Simulation summary

Task: estimate the PET-OMat-S (machine-learned potential) result for tetragonal Ni12NbZrSb2 (No. 139).
Answer: volume 12.8 Å³/atom

Q: What does DFT-PBEsol give for 6H-silicon carbide?
A: The hole mass (harmonic mean over directions) is 0.623 m_e and the median energy of the optical transitions is 7.186 eV.
In the lab, SiC (P63mc) shows a hole mass of 1 m_e (6H, single overall value).

Q: What does DFT-r2SCAN give for ScAgGa (P-62m)?
A: The formation energy is -0.43 eV/atom.

Task: estimate the DFT-PBEsol result for rhombohedral AuNi2Fe (No. 166) (-0.75% biaxial strain in the (0001) plane).
Answer: volume 12.5 Å³/atom

Task: estimate the DFT (LDA) result for ZrPdPb (F-43m) (on the lattice of TiPdPb).
Answer: shear modulus (Hill average) 67.00 GPa, Young's modulus (Hill average) 179.8 GPa, elastic constant C11 271.6 GPa, elastic constant C12 148.2 GPa, elastic constant C44 70.78 GPa and Poisson's ratio (Hill average) 0.342

Q: What does DFT (LDA) give for tetragonal NiRh (No. 141)?
A: The density of states within about 0.2 eV of the Fermi level is 1.643 states/eV per atom and the mean Fermi velocity is 2.542 10⁵ m/s.

Task: estimate the DFT-PBEsol result for orthorhombic SnMnAgSe4 (No. 74).
Answer: lattice constant a 7.502 Å, lattice constant b 7.799 Å, lattice constant c 10.95 Å, density 6.197 g/cm³ and mean distance to the nearest neighbour 2.515 Å

Q: What does DFT-PBEsol give for W3Mo3Ni2 (P4mm) (+3% shear strain between [001] and [110])?
A: The calculated band gap is 0.00 eV.

Task: estimate the GW (G₀W₀@r2SCAN) result for tetragonal AlGaSrS4 (No. 125).
Answer: calculated smallest direct gap 4.882 eV

Task: estimate the DFT-PBEsol result for tetragonal VHf3O8 (No. 115).
Answer: volume 10.5 Å³/atom

Task: estimate the PET-OMAD-S (machine-learned potential) result for ScTe (P63/mmc).
Answer: volume 24.3 Å³/atom
In experiments on it, the volume is 24.71 Å³/atom (293 K, diffraction).

Task: estimate the DFT-PBEsol result for tetragonal TiAlNaSe4 (No. 82).
Answer: formation energy -0.90 eV/atom